Crystal; Symmetry; Case; Theory; Remark; Computed band gap [eV]; experiment
AlH3; R-3c; at 6 GPa; GW (G0W0 from PBE); -; 4.71; AlH3 (R-3c) at ambient pressure: optical gap = 3.72 eV (powder, UV-vis diffuse reflectance absorption edge)
AlN₃ScY; #156; -3% (0001) biaxial strain; HSEsol; -; 1.13; -
Cl₃FRb₄; #221; -; DFT-PBEsol; -; 4.54; -
BeCdSSe; P3m1; -1.2% biaxial strain in the (0001) plane; HSE06@PBE; -; 1.81; -
zinc-blende AlAs; #216; -1.2% uniaxial deformation along [110]; hybrid DFT (HSE06); -; 2.02; unstrained AlAs (F-43m): band gap = 2.17 eV (298 K)
CCdN₂; #166; -; HSE06@PBE; -; 3.54; -
antifluorite Na2Se; Fm-3m; -2% biaxial strain in the (110) plane; GW (G0W0 from PBE); -; 3.67; -
w-AlN; -; +1% (101̄0) biaxial strain, out-of-plane dimension fixed; HSE06+D3(BJ); -; 5.38; unstrained AlN (2H, P63mc): band gap = 6.2 eV (direct)
cubic spinel In₂O₄Zn; -; -; HSE06@PBE; -; 2.86; -
CuZn; #51; at the lattice parameters of AlCu; DFT (LDA); -; 0.00; unstrained CuZn (Pm-3m): band gap = 0 eV (metallic, no gap)
O3-NaO₂Rh; -; -3% (0001) biaxial strain; HSE06@PBE; -; 3.25; unstrained NaO2Rh (R-3m): band gap = 1.8 eV (298 K, UV-vis diffuse reflectance)
GeSi₃; #115; [110], [001] shear strain component = +3%; DFT-PBEsol; doubtful: the gap is so narrow that the bands may be crossed or inverted; 0.08; -
NaCl-type SeSr; -; +0.75% uniaxial deformation along [001]; hybrid DFT (HSE06); -; 3.03; unstrained SeSr (NaCl type, Fm-3m): optical gap = 3.73 eV (300 K, absorption edge)
N₂SiZn; #160; -; vdW-DF; -; 0.66; -
Ir₃Pd; #221; -; PW91; -; 0.00; -
diamond (C); -; +1.6% uniaxial deformation along [001]; GLLB-SC; -; 5.05; unstrained C (diamond, Fd-3m): band gap = 5.4 eV (298 K)